Simulation summary

crystal & symmetry & experimental value & functional & cell volume per atom [Å3/atom] \\
\hline
monoclinic FeLuRbS$_{3}$ & #11 & - & r2SCAN+rVV10 & 25.2 \\
trigonal CaO$_{6}$Ta$_{2}$ & #162 & CaO6Ta2 (Pnma): volume = 12.41 Å³/atom (diffraction) & r²SCAN & 13.3 \\
orthorhombic AlMoZr & #74 & - & r²SCAN & 17.9 \\
orthorhombic Ge$_{4}$Y$_{3}$Zn$_{4}$ & #71 & - & r²SCAN & 19.2 \\
rhombohedral CaMg$_{3}$Ni$_{8}$ & #160 & - & r²SCAN & 13.4 \\
monoclinic CuLi$_{4}$Mn$_{3}$O$_{16}$P$_{4}$ & #6 & - & r2SCAN+U & 10.6 \\
CsNaPuCl6 & P-31c & - & r2SCAN+rVV10 & 35.5 \\
monoclinic Cl$_{3}$HSc$_{2}$ & #12 & - & r2SCAN+rVV10 & 20.1 \\
CuClF & Pmmn & - & r2SCAN+rVV10 & 17.4 \\
orthorhombic CrIrRh$_{2}$ & #40 & - & r²SCAN & 13.6 \\
trigonal AlMo$_{2}$ & #164 & - & r²SCAN & 15.3 \\
Cs3MoS4 & Pnma & - & r2SCAN+rVV10 & 34.5 \\
RbLiBi2Se4 & Cmcm & - & r2SCAN+rVV10 & 28.2 \\
orthorhombic LiS$_{4}$SbZr & #74 & - & r²SCAN & 23.1 \\
triclinic C$_{11}$H$_{11}$BrO$_{2}$ & #2 & - & r2SCAN+rVV10 & 9.9 \\
monoclinic Ag(C$_{6}$H$_{4}$N$_{2}$)$_{2}$(NO$_{3}$) & #5 & volume = 11.46 Å³/atom (293 K, diffraction) & r2SCAN+rVV10 & 10.5 \\
tetragonal Ag$_{2}$MgZr & #123 & - & r²SCAN & 19.0 \\
rhombohedral AcO$_{6}$Ra$_{2}$Ru & #148 & - & r²SCAN & 16.8 \\
monoclinic As$_{2}$FeO$_{7}$Zn & #14 & - & r2SCAN+U & 12.3 \\
monoclinic Mg$_{5}$Zn & #8 & - & r²SCAN & 20.8 \\
tetragonal MnPd$_{3}$Zr$_{4}$ & #123 & - & r²SCAN & 18.6 \\
monoclinic Ga$_{3}$Ni$_{2}$Y$_{2}$ & #12 & - & r²SCAN & 17.5 \\
tetragonal Bi$_{2}$CdSr & #139 & - & r2SCAN+rVV10 & 30.9 \\
monoclinic Au$_{3}$La$_{6}$Rh & #14 & - & r²SCAN & 31.6 \\
SrRhO3 & I4/mcm & - & r²SCAN & 12.1 \\
orthorhombic Cl$_{6}$Co$_{2}$Fe & #72 & - & r2SCAN+U+rVV10 & 25.6 \\
orthorhombic AlCu$_{2}$FeO$_{7}$Sr$_{2}$ & #46 & - & r2SCAN+U & 12.4 \\
tetragonal GaHfSe & #129 & - & r²SCAN & 18.9 \\
Ba2AlGe & Amm2 & - & r²SCAN & 35.2 \\
orthorhombic GeLaNi$_{4}$ & #65 & - & r²SCAN & 14.5 \\
trigonal CuGaSe$_{2}$ & #156 & CuGaSe2 (I-42d): volume = 21.76 Å³/atom (293 K, diffraction) & r²SCAN & 22.1 \\
trigonal AgNiSr$_{6}$ & #163 & - & r²SCAN & 44.4 \\